Simulation summary

## corundum-type dititanium trioxide [R-3c]
PBE results
volume: 10.5 Å³/atom
experimental value: volume 10.44 Å³/atom (diffraction)

## Ta3SbO10 [Pm], under uniaxial strain of -1.6% in the [100] direction
PBEsol results
volume: 16.4 Å³/atom

## VCs3Ge2O7 [C2/c]
PBE+U results
volume: 21.5 Å³/atom

## dicobalt silicide [Pnma]
MACE-MPA-0 (machine-learned potential) results
volume: 10.6 Å³/atom
experimental value: volume 10.89 Å³/atom (diffraction)

## AgCuCl2 [P-4m2], at 4 gigapascals
MACE-MPA-0 (machine-learned potential) results
remark: doubtful: it relaxed to a cell whose proportions differ from the given one's by over 8%
volume: 21.5 Å³/atom

## silicon(IV) oxide [Ima2], +2.25% equibiaxial strain in (100)
non-SCC DFTB (tight binding) results
volume: 17.3 Å³/atom
experimental value: unstrained SiO2 (P3121): volume 12.62 Å³/atom (diffraction)

## ordered Si0.5Ge0.5 [Pmma]
LDA results
volume: 20.6 Å³/atom

## rock-salt strontium monosulfide [Fm-3m]
revPBE results
volume: 28.5 Å³/atom
experimental value: volume 27.27 Å³/atom (diffraction)

## ZrSiO4 [Cmmm]
r2SCAN+D3(BJ) results
volume: 10.2 Å³/atom
experimental value: ZrSiO4 (I41/amd): volume 10.94 Å³/atom (diffraction)

## AuSbS2 [P3m1], at 0.5 gigapascals
PET-MAD-S 1.6 (machine-learned potential) results
volume: 25.9 Å³/atom

## MoTiN [I-4m2]
LDA results
volume: 11.4 Å³/atom

## ordered GaTe0.5Se0.5 [P-6m2], under uniaxial strain of -0.8% in the [11-20] direction
PBE+D3(BJ) results
volume: 27.2 Å³/atom

## Pt2CsSe3 [R-3m], -0.5% equibiaxial strain in (0001)
PBE results
volume: 29.8 Å³/atom

## Zr3SiO8 [Pmmm]
r2SCAN results
volume: 10.3 Å³/atom

## PtHf4S2Se8 [P3m1]
PBE+D3(BJ) results
volume: 23.1 Å³/atom

## tungstia [Pbca]
PET-OMat-S (machine-learned potential) results
remark: doubtful
volume: 14.3 Å³/atom
experimental value: WO3 (P21/c): volume 13.24 Å³/atom (diffraction)